Simulation summary

Within rev-vdW-DF2, NbSe2 (niobium diselenide) (R-3m, #166) is found to have a V/N of 23 A^3/atom. As measured, NbSe2 (P-6m2) has a volume of 22.24 Å³/atom (diffraction).
BiVSe4 (P-6m2, #187) was studied in PBE+D3(BJ), where its density of states N(E) averaged over approximately E_F ± 0.2 eV equals 0.536 states/eV per atom, its spin polarization near the Fermi level equals -10.93 % and its maximum local spin moment equals 0.954 μB.
Within TPSS, PtPdGeSi (P21/m) is found to have a V/N of 16 A^3/atom.
ordered Cd0.5Zn0.5PS3 (C2, #5) ((001) biaxial strain, ε = +2%) was studied in PBE+D3, where its theoretical minimum direct band gap equals 2.217 eV.
SnSi5C6 (P31m, #157) was studied in GGA-PBE, where its bulk modulus B equals 196 GPa.
Ga2AlBN4 (Pm, #6) was studied in LDA, where its effective mass of electrons equals 0.36 m0.
ZrW3Si4 (Pmm2, #25) (under uniaxial strain of +1% in the [010] direction, other dimensions fixed) was studied in GGA-PBEsol, where its density of states N(E) averaged over approximately E_F ± 0.2 eV equals 0.447 states/eV per atom, its energy relative to the unstrained structure equals 1.548 meV atom⁻¹ and its σ_uniaxial (tensile > 0) equals 3.273 GPa.
Ti2N2O (Cmc21, #36) (under uniaxial strain of -3% in the [100] direction) was studied in vdW-DF, where its energy relative to the unstrained structure equals 4.769 meV atom⁻¹ and its σ_uniaxial (tensile > 0) equals -2.920 GPa.
Na3AsSe3 (P213, #198) ((001) in-plane biaxial strain of +2.4%, no out-of-plane cell relaxation) was studied in GGA-PBEsol (remark: doubtful: the k-points may have missed a band edge, or a crossing of bands), where its effective mass of electrons equals 2.43 m0.
Within MACE-MPA-0 (machine-learned potential), ordered Ba1.5Sr0.5SnO4 (Amm2, #38) is found to have a min. optical phonon freq. at Γ (imag. as negative) of -51.32 1/cm.
Within r²SCAN, PbGe (P63mc, #186) is found to have a formation energy of 0.3 eV per atom.
Within GGA-PBEsol, zinc-blende BeS (F-43m) is found to have a Hill shear modulus of 66.08 GPa, an isotropic Young's modulus in the Voigt–Reuss–Hill (VRH) scheme of 161.5 GPa, an elastic stiffness c11 of 159.8 GPa, an elastic stiffness c12 of 65.48 GPa and an elastic stiffness c44 of 82.81 GPa.
Within PET-OMAD-S (machine-learned potential), TiRuCN (R3m, #160) (remark: without LO-TO splitting) is found to have a highest optical phonon frequency at Γ of 691 1/cm.
Within GGA-PBEsol, ordered Ti0.5Hf0.5 (Pmm2, #25) (under uniaxial strain of +2% in the [100] direction) is found to have a unit-cell edge length a of 3.045 Å, a unit cell dimension b of 4.691 Å, a length of lattice vector c of 8.122 Å, a crystal density of 9.719 g/cc, a ⟨d_NN⟩ of 2.800 Å and a smallest first-neighbour distance of hafnium of 2.731 Å.
Within PBE+D3(BJ), ordered Ba2ZnAs0.5P0.5Bi (Cm, #8) ((001) biaxial strain, ε = -1.5%) (remark: doubtful) is found to have a hole effective mass m_h* harmonically averaged over directions of 0.233 m0.
Within r²SCAN, HfMn6Sn6 (P6/mmm, #191) is found to have a net magnetization of 1.6 μB per atom.
Li3Ge (Fm-3m) (on the lattice of Li3Pb) was studied in GGA-PBEsol, where its density of states N(E) averaged over approximately E_F ± 0.2 eV equals 0.398 states/eV per atom, its avg. Fermi velocity v_F equals 6.654 10⁵ m/s, its Hill shear modulus equals 14.20 GPa, its isotropic Young's modulus in the Voigt–Reuss–Hill (VRH) scheme equals 31.99 GPa, its elastic stiffness c11 equals 21.27 GPa and its elastic stiffness c12 equals 10.80 GPa.
Within r²SCAN, Ti5CN4 (I4/m, #87) ((001) biaxial strain, ε = +0.8%) is found to have a unit-cell edge length a of 6.793 Å, a length of lattice vector c of 4.232 Å, a crystal density of 5.228 g/cc, a ⟨d_NN⟩ of 2.115 Å, a smallest first-neighbour distance of titanium of 2.113 Å and a largest Ti–ligand distance in the first coordination shell of 2.185 Å.
Within GGA-PBEsol, Sr2ScTaO6 (R-3, #148) is found to have a V/N of 13 A^3/atom.
Cs2ZnS2O6 (R-3m) was studied in HSE06@PBE, where its theoretical minimum direct band gap equals 5.827 eV.
ZrCd3 (Pm-3m, #221) was studied in LDA, where its formation energy equals -0.2 eV per atom.
ordered ZnSe0.5Te0.5 (Pm, #6) ((001) biaxial strain, ε = -1.5%) was studied in GGA-PBEsol, where its V/N equals 24 A^3/atom.
A 2D slab of ZrS2 (zirconium disulfide) (lattice parameters set to PtS2 values) was studied in HSEsol, where its electron affinity equals 5.3 eV.
ordered Sn0.2Ge0.6Si0.2 (R3m, #160) was studied in LDA, where its formation energy equals 0.1 eV per atom.
Within PET-OMAD-S (machine-learned potential), In4Ga2P3Sb3 (P3m1, #156) is found to have an elastic stiffness c44 of 21.82 GPa, a Poisson's ratio (Hill) of 0.296, an empirically predicted hardness H_V of 3.767 GPa, a polycrystalline longitudinal elastic wave velocity v_l of 4.044 km s⁻¹, a polycrystalline shear wave velocity of 2.178 km s⁻¹ and a Debye temperature derived from elastic moduli of 238.9 K.
Within GGA-PBEsol, LuSc2F9 (Cmmm, #65) is found to have a min. optical phonon freq. at Γ (imag. as negative) of 16.36 1/cm, a mean high-frequency relative permittivity of 2.179 and a static refractive index n(0) averaged over directions of 1.476.
Within MACE-MPA-0 (machine-learned potential), ordered Ta0.125Nb0.875N (P2/m, #10) (remark: without LO-TO splitting) is found to have a highest optical phonon frequency at Γ of 574 1/cm.
K2NaAsCl6 (Fm-3m, #225) (at p = 2 GPa) was studied in GW (G0W0@PBE), where its theoretical bandgap equals 4.9 eV.
Within GGA-PBEsol, ordered HfGe0.5Si0.5S (P-4m2, #115) is found to have a crystal density of 8.738 g/cc, a ⟨d_NN⟩ of 2.598 Å, a unit-cell edge length a of 3.538 Å, a length of lattice vector c of 7.922 Å and an average S-site bond length (4 nearest neighbors) of 2.646 Å.
Within GGA-PBEsol, Pb3Zn3SSe5 (P3m1) (remark: doubtful: the gap is so narrow that the bands may be inverted) is found to have a hole effective mass m_h* harmonically averaged over directions of 1.089 m0.
ordered Mg0.25Cd0.75Te (Cm, #8) ((010) in-plane biaxial strain of +2.4%, no out-of-plane cell relaxation) was studied in HSE06@PBE, where its theoretical bandgap equals 1.6 eV.
L10 FePt (P4/mmm) (+1.5% biaxial strain in the (001) plane, other dimensions held) was studied in LDA (VWN), where its density of states N(E) averaged over approximately E_F ± 0.2 eV equals 0.705 states/eV per atom, its avg. Fermi velocity v_F equals 4.791 10⁵ m/s, its spin polarization near the Fermi level equals -37.22 % and its maximum local spin moment equals 2.884 μB. Measurements on FePt (P4/mmm) find an ordered moment of 2.8 μB (for Fe, by neutron diffraction, on a bulk sample).